DFT results

PBEsol gives Pt3Te2 [R32] a bulk elastic modulus of 123 GPa.
PBEsol+DMFT predicts that Fe4Pd4Pt5 [I4/m] has a largest long-lived d-shell local moment in the paramagnetic state of 2.816 μB and a maximum short-time (τ = 0) d-shell moment of 2.974 μB.
HSE06 predicts that monoclinic Cd$_2$TaN$_3$ [#12] has a shortest N–neighbor distance in the first coordination shell of 2.070 Å and a longest N bond length in the first coordination shell of 2.471 Å.
WC gives trigonal RuAg$_2$Cu$_3$ [#156] a net spin moment of 0.07 μB/atom.
TASK predicts that triclinic FeMn$_3$Pd$_3$ [#1] has a N(E) within ~0.4 eV of E$_F$ of 0.617 states/eV per atom and a maximum local spin moment of 4.173 μB.
MACE-MPA-0 (machine-learned potential) gives Zr8CuNiGa2 [P422] a volume of 19.7 A^3/atom.
SevenNet-l3i5 (machine-learned potential) gives monteponite (cadmium oxide) a volume of 13.7 A^3/atom. When CdO (Fm-3m) is measured, the volume is 12.95 Å³/atom (diffraction).
r²SCAN gives Co5Mo3 [P4/mmm] a formation energy from the elements of 0.16 eV/atom.
LDA gives tetragonal FeAlGe [#107] a N(E) within ~0.2 eV of E$_F$ of 0.276 states/eV per atom, a mean magnitude of the group velocity on the Fermi surface of 4.201 10⁵ m/s, a spin polarisation in the vicinity of the Fermi level of 51.53 %, a maximum local spin moment of 1.138 μB and a ΔE relative to P4/nmm of 78.22 meV atom⁻¹.
PBEsol predicts that rhombohedral KIrSe$_2$ [#166] has a θ$_D$^el of 255.9 K.
TASK predicts that rhombohedral Ga$_2$B$_2$P$_3$Sb [#160] (+4.5% biaxial strain in the (0001) plane, other dimensions held) has a CBM effective mass of 0.17 m_0.
PBEsol gives cubic Cd$_3$SbCl$_3$ [#221] a volume of 25.4 A^3/atom.
EV93 gives rhombohedral LiBrF$_6$ [#166] a CBM effective mass of 2.73 m_0.
optPBE-vdW predicts that tetragonal Ni$_2$CoCuIn$_8$ [#89] (on the lattice of Ni2AgCuIn8) has a N(E) within ~0.4 eV of E$_F$ of 0.657 states/eV per atom.
r²SCAN gives CsCl-type germanium telluride a spectral reflectance at 589 nm of 70.42 %, a real refractive index (589 nm) of 3.421, a k (589 nm) of 5.168, a real refractive index (193 nm) of 0.839 and a k (193 nm) of 2.232. Experiment gives GeTe (R3m) a refractive index of 6.
PBEsol gives tetragonal PbCd$_4$Te$_5$ [#139] a volume of 28.3 A^3/atom.
PBEsol predicts that tetragonal In$_2$AsSb [#129] (started as Pmmn) (remark: doubtful) has a N(E) within ~0.2 eV of E$_F$ of 0.359 states/eV per atom.
PBE0 predicts that Sc6TeO12 [R-3] (at 8 GPa) has a photon energy at which the absorption coefficient reaches 10 μm⁻¹ of 7.219 eV, a spectral reflectance at 589 nm of 10.41 %, a real refractive index (589 nm) of 1.953, a k (589 nm) of 0.000, a real refractive index (193 nm) of 2.384 and a k (193 nm) of 0.008.
SevenNet-l3i5 (machine-learned potential) gives orthorhombic SnGe$_3$Se$_3$Te [#38] (+1% biaxial strain in the (100) plane) a total energy per atom referenced to zero strain of 0.993 meV atom⁻¹ and an average in-plane stress (σ$_{xx}$ + σ$_{yy}$)/2 (tensile > 0) of 0.611 GPa.
SevenNet-0 (machine-learned potential) gives YLuK2F8 [P4/mmm] an elastic tensor component C$_{44}$ of 22.52 GPa, an isotropic Poisson ratio (VRH) of 0.275, a longitudinal sound velocity v$_l$ (polycrystalline) of 4.971 km s⁻¹, a transverse sound velocity v$_t$ of the polycrystalline aggregate of 2.771 km s⁻¹ and a θ$_D$^el of 370.1 K.
HISS gives orthorhombic CuCo$_5$ [#65] a calculated bandgap of 0.00 eV.
r²SCAN gives orthorhombic Au$_4$InSb$_3$ [#65] (-1.5% biaxial strain in the (010) plane) a lattice parameter along the a axis of 7.947 Å, a b-axis length of 11.49 Å, a c lattice constant of 3.963 Å, a ρ$_{calc}$ of 11.64 g/cm^3, an average nearest-neighbor distance of 2.805 Å and a shortest Au–neighbor distance in the first coordination shell of 2.804 Å.
EAM (force field) predicts that orthorhombic Mo$_4$Al$_3$ [#69] (remark: doubtful: it relaxed to a cell whose proportions differ from the given one's by over 8%; without LO-TO splitting) has a highest phonon wavenumber at q = 0 (without LO–TO splitting) of 273 cm-1.
PBEsol predicts that Gd3Co2Zn [P4/mmm] (remark: doubtful) has a volume of 19.5 A^3/atom.
HSE06 predicts that rock-salt thallium chloride (remark: without LO-TO splitting) has a highest phonon wavenumber at q = 0 (without LO–TO splitting) of 62 cm-1. Measurements on TlCl (Pm-3m) find a zone-centre TO phonon of 63.71 cm⁻¹.
r²SCAN predicts that InAlP2 [P-4m2] (+3% uniaxial strain along [001]) has a volume of 23.2 A^3/atom.
SCAN+rVV10 predicts that rhombohedral Hf$_2$Ni$_3$Cu$_3$ [#155] (on the lattice of Ti2Ni3Cu3) has a calculated bandgap of 0.00 eV.
PBEsol predicts that cubic PdAl$_2$ [#225] has an elastic tensor component C$_{44}$ of 40.43 GPa, an isotropic Poisson ratio (VRH) of 0.361, a longitudinal sound velocity v$_l$ (polycrystalline) of 5.684 km s⁻¹, a transverse sound velocity v$_t$ of the polycrystalline aggregate of 2.652 km s⁻¹ and a θ$_D$^el of 345.2 K.
r²SCAN gives AlGaN2 [P3m1] a volume of 10.9 A^3/atom.
TASK predicts that triclinic Ge$_2$H$_7$N$_3$O$_2$ [#2] (remark: doubtful) has a hole eff. mass (directional harmonic avg.) of 3.577 m_0.
r²SCAN gives tetragonal Hg$_2$Mg$_5$S$_7$ [#119] a bulk elastic modulus of 59 GPa.
HSEsol predicts that Ag2HgGeS2Se2 [Fmm2] has a calculated bandgap of 0.74 eV.